Calculated properties

When HgGeBi₂ (I4̄2d, #122) is calculated with BLYP (remark: doubtful: it includes the strain energy of another functional's geometry), the ΔHf is 0.1 eV per atom. When HfLi₂Au₂Hg (Cm, #8) is calculated with DFT (r2SCAN), the density of electronic states g(E) within roughly 0.4 eV on either side of the Fermi level is 0.369 states/eV per atom. We ran DFT-PBEsol on hexagonal tungsten carbide and found that its atomic volume is 10 Å³ per atom. Experimentally, it has a volume of 10.38 Å³/atom (300 K, diffraction). When A15 vanadium-gallium is calculated with DFT (r2SCAN), the ΔHf is -0.2 eV per atom. We ran rev-vdW-DF2 on NbSeS (R3m) (1 + 1 superlattice) and found that its atomic volume is 21 Å³ per atom. When YScTi₄Co₂ (P1̄, #2) (m/n superlattice, m = 2, n = 2) is calculated with DFT (r2SCAN), the atomic volume is 18 Å³ per atom. When Ru₃AsP (P3m1, #156) (m/n superlattice, m = 1, n = 1) is calculated with MS-PBEl (remark: doubtful: it includes the strain energy of another functional's geometry), the ΔHf is -0.3 eV per atom. When TiNbPt₂Si₂ (Pmc2₁, #26) (m/n superlattice, m = 1, n = 1) is calculated with DFT (r2SCAN), the mean separation ⟨d⟩ between niobium and its 15 closest neighbors is 2.969 Å. When Cs₃Cu₂I (P4/mmm, #123) is calculated with MACE-MPA-0 (machine-learned potential), the atomic volume is 46 Å³ per atom. When Cu₄TiGeSe₃S₃ (Cm, #8) (m/n superlattice, m = 1, n = 1) is calculated with optPBE-vdW (remark: doubtful: it includes the strain energy of another functional's geometry), the ΔHf is -0.5 eV per atom. We ran DFT (LDA) on Nb₆TlIn (Pm3̄, #200) (m/n superlattice, m = 1, n = 1) and found that its density of electronic states g(E) within roughly 0.4 eV on either side of the Fermi level is 1.360 states/eV per atom. When 1T-tantalum disulfide (P3̄m1, #164) is calculated with RPA@r2SCAN, the ΔHf is -1.2 eV per atom. In the lab, TaS2 (phase not stated) shows a formation enthalpy of -354 kJ/mol, or -1.223 eV/atom (298.15 K).